Computed values

[PBEsol] orthorhombic Sc₂YN₃ (space group Immm): formation energy = -2.0 eV/atom
[r2SCAN] monoclinic TlSbF₄ (space group C2), +1% biaxial strain in the (001) plane: volume = 20 Å³/atom; vs observed: unstrained TlSbF4 (P21/c): volume = 18.04 Å³/atom (diffraction)
[r2SCAN] rhombohedral K₂BaSnI₆ (space group R3): static dielectric constant = 10
[PET-MAD-S 1.6 (machine-learned potential)] TaRh7 (space group Fm-3m): lowest optical phonon at the zone centre (negative if imaginary) = 90.30 cm⁻¹
[HSE12s+SOC] BaAg2Ge2 (space group I4/mmm): theoretical band gap = 0.0 eV
[GW (G0W0@HSE06)] tetragonal ZnHgS₂ (space group I-42d): theoretical band gap = 1.9 eV
[r2SCAN] hexagonal YZrB₄ (space group P6/mmm): density of states within about 0.2 eV of the Fermi level = 0.223 states/eV per atom, Drude plasma energy (mean over directions) = 5.261 eV, Drude plasma energy (in the basal plane) = 5.467 eV, Drude plasma energy (along c) = 4.821 eV, resistivity times mean free path, ρλ (mean over directions) = 13.10 10⁻¹⁶ Ω m², resistivity times mean free path, ρλ (in the basal plane) = 12.02 10⁻¹⁶ Ω m²
[optB88-vdW] monoclinic Sr₂LuWO₆ (space group C2/m), +4.5% shear strain between [100] and [010]: density of states within about 0.2 eV of the Fermi level = 0.366 states/eV per atom, energy relative to the unstrained cell = 3.760 meV/atom, shear stress = 2.126 GPa
[PBEsol] orthorhombic Cr₂InB₂ (space group Cmmm): elastic Debye temperature = 543.4 K
[HSE06] Ga2S2Se (space group Cc): theoretical band gap = 2.8 eV
[PBEsol] orthorhombic Zr₂CdN (space group Cmcm): formation energy = -1.1 eV/atom
[r2SCAN] hexagonal In₂As (space group P6₃/mmc) (remark: doubtful): density of states within about 0.2 eV of the Fermi level = 0.327 states/eV per atom
[r2SCAN] tetragonal VW₂ (space group I4/mmm): phonon-limited resistivity at 300 K = 5 μΩ cm
[HSE06] monoclinic NbWMoC₃ (space group Cm): theoretical band gap = 0.0 eV
[r2SCAN] Ba2Co2Zn (space group R-3m) (remark: without LO-TO splitting): highest zone-center phonon frequency = 257 cm-1
[r2SCAN] rhombohedral BaSrF₂ (space group R-3m), -1.5% biaxial strain in the (0001) plane: lattice constant a = 4.382 Å, lattice constant c = 20.10 Å, density = 3.918 g/cm³, mean distance to the nearest neighbour = 2.502 Å, shortest distance from Ba to its first shell of neighbours = 2.689 Å, longest distance from Ba to its first shell of neighbours = 2.689 Å
[r2SCAN+rVV10] triclinic HFeO₂ (space group P1): volume = 9 Å³/atom; vs observed: HFeO2 (Cmc21): volume = 9.32 Å³/atom (diffraction)
[r2SCAN+D4] tetragonal Ba₂LaAgF₈ (space group I4/mmm): mean electron effective mass = 0.65 m_e
[HSE06] rhombohedral Lu₂In₂S (space group R-3m), on the lattice of Sc2In2S: density of states within about 0.2 eV of the Fermi level = 0.420 states/eV per atom
[CAM-B3LYP] trigonal KLuS₂ (potassium lutetium sulfide) (space group P-3m1): volume = 26 Å³/atom; vs observed: KLuS2 (R-3m): volume = 24.61 Å³/atom (301 K, diffraction)
[vdW-DF3-opt1] rhombohedral Re₄S₄TeSe₃ (space group R3m): volume = 19 Å³/atom
[rev-vdW-DF2] tetragonal Cd₂ZnSeTe₂ (space group I-4m2): theoretical band gap = 0.4 eV
[HSE06] Cd8S2Te5Se (space group P1): mean distance from Te to its 4 nearest neighbours = 2.835 Å
[r2SCAN+rVV10] rhombohedral GaSb₃Se₄Te₂ (space group R3m) (remark: without LO-TO splitting): highest zone-center phonon frequency = 205 cm-1
[PET-MAD-S 1.6 (machine-learned potential)] Ag2Zn2AlGaTe6 (space group P1), at 3 GPa: volume = 28 Å³/atom
[PBEsol] trigonal CaAl₂Si₂O₈ (CAS2) (space group P-3): elastic constant C33 = 158.8 GPa, elastic constant C44 = 35.74 GPa, Poisson's ratio (Hill average) = 0.303, longitudinal speed of sound in a polycrystal = 7.664 km/s, transverse speed of sound in a polycrystal = 4.072 km/s, elastic Debye temperature = 578.8 K; vs observed: CaAl2Si2O8 (Ca-feldspar, P-1): Poisson's ratio = 0.303; CaAl2Si2O8 (P-1): Debye temperature = 546 K (298 K, from elastic constants); CaAl2Si2O8 (anorthite, P-1): transverse speed of sound = 3.8 km/s; CaAl2Si2O8 (plagioclase, P-1): longitudinal speed of sound = 7.29 km/s (polycrystal)
[PET-OMat-S (machine-learned potential)] tetragonal Ti₂Pt₂InSb (space group I-42d): bulk modulus = 129 GPa
[optB88-vdW] rhombohedral Hf₂AlC (space group R3m): density of states within about 0.2 eV of the Fermi level = 0.299 states/eV per atom, mean Fermi velocity = 5.219 10⁵ m/s
[G0W0+BSE] rhombohedral Sc₂O₃ (scandium oxide) (space group R-3): binding energy of the lowest direct exciton = 0.597 eV, energy of the lowest bright exciton = 6.399 eV, refractive index at 589 nm with excitons = 2.026; vs observed: Sc2O3 (Ia-3): refractive index = 1.994 (at 589 nm)
[r2SCAN+rVV10] tetragonal ScRhNi₂ (space group P4/mmm): density of states within about 0.2 eV of the Fermi level = 0.692 states/eV per atom, mean Fermi velocity = 3.620 10⁵ m/s, spin polarisation near the Fermi level = -33.98 %, largest spin moment on one atom = 0.540 μB
[PET-OMat-S (machine-learned potential)] TaFeIr2 (space group I-4m2), on the lattice of CrFeIr2 (remark: without LO-TO splitting): highest zone-center phonon frequency = 265 cm-1
[HSE06] cubic MgHfPd₂ (space group Fm-3m), +3% biaxial strain in the (111) plane, other dimensions held: lowest optical phonon at the zone centre (negative if imaginary) = 70.57 cm⁻¹